Formula & Symmetry & System & Functional & Remark & Result & measured \\
\hline
Co$_2$Pt$_3$ (110) surface & #139 & 7.6 Å thick film & HSE12s & - & magnetic moment 1.22 μB per atom & - \\
HfRhSi & - & (100) thin film, ~13 Å thick, outermost Hf replaced by Nb & DFT (PBEsol) & - & work function 3.60 eV & - \\
Po & Pm-3m & (311) surface, 11.9 Å film & r2SCAN+SOC & doubtful: it includes the strain energy of another functional's geometry & surface energy 0.25 J/m² & - \\
beta′-Mg$_9$Si$_5$ & - & substitutional Al impurity at the Mg site (11-fold site), substitution level 1/18 & HSE06 hybrid DFT & - & density of states within about 0.4 eV of the Fermi level 0.120 states/eV per atom & - \\
Cu$_2$SiS$_3$ (010) surface & #43 & 11.0 Å thick film & r2SCAN meta-GGA & - & ionization energy 5.41 eV & - \\
MnFeCo5 & P2/m & - & MACE-MPA-0 (machine-learned potential) & - & energy of mixing from Mn2Co5 and Fe2Co5 in the R-3m structure -6.412 meV/atom & - \\
BaHAt & #129 & neutral H vacancy, cell size N$_{atoms}$ = 24 & MS1 & - & net spin moment of the cell 0.998 μB; largest spin moment on one atom 0.028 μB & - \\
Mg$_3$BN$_3$ & #123 & - & PET-MAD-S 1.6 (machine-learned potential) & - & volume 10.7 Å³ per atom & Mg3BN3 (P63/mmc): volume = 12.46 Å³/atom (diffraction) \\
MgBe2N2 & P-3m1 & (10-11) surface, 9.1 Å film & PBEsol+D3 & doubtful: it includes the strain energy of another functional's geometry & surface energy 2.02 J/m² & - \\
BaAu$_2$SnSe$_2$S$_2$ & #5 & - & mBJ & - & hole mass (harmonic mean over directions) 0.732 m_e & - \\
CoMoAs$_2$ (10$\bar{1}$0) surface & #194 & 8.9 Å thick film & r2SCAN meta-GGA & - & density of states within about 0.2 eV of the Fermi level 0.742 states/eV per atom & - \\
ZrIrP (100) surface & #62 & 16.2 Å thick film & r2SCAN meta-GGA & - & surface energy 2.48 J/m² & - \\